Compound, Symmetry, measured, Functional, Remark, Volume [Å³/atom]
CsIO₃, No. 160, "volume 20.37 Å³/atom (296 K, diffraction)", vdW-DF-cx, -, 19.7
CsYTe₃O₈, No. 148, "volume 17.48 Å³/atom (298 K, diffraction)", RPBE, -, 19.3
NbFeSb, F-43m, -, B3LYP, -, 17.6
RhSi, No. 14, volume 13.04 Å³/atom (diffraction), revPBE, -, 13.6
Fe₂B₂O₅, No. 2, -, optB86b-vdW, -, 9.6
alpha-Ta₅Si₃, No. 140, volume 15.44 Å³/atom (diffraction), rev-vdW-DF2, -, 15.8
spinel CdCr2O4, Fd-3m, volume 11.34 Å³/atom (diffraction), PBE0, -, 11.3
sursassite Mn₂Al₃Si₃O₁₁(OH)₃, -, volume 9.33 Å³/atom (diffraction), r²SCAN+D3, D3 may have made this false, 9.0
In₂Te₃, No. 44, In2Te3 (F-43m): volume 35.18 Å³/atom (diffraction), "PET-OMat (a learned potential that was trained on PBE), at its own relaxed structure and not DFT's", -, 38.3
matlockite-type PbBrF, -, volume 22.10 Å³/atom (diffraction), B3LYP, it relaxed far from the starting structure, 37.1
FeAl₂O₄, No. 227, volume 9.69 Å³/atom (diffraction), vdW-DF-cx, -, 9.7
AuSe, No. 12, volume 23.02 Å³/atom (diffraction), vdW-DF-cx, -, 22.2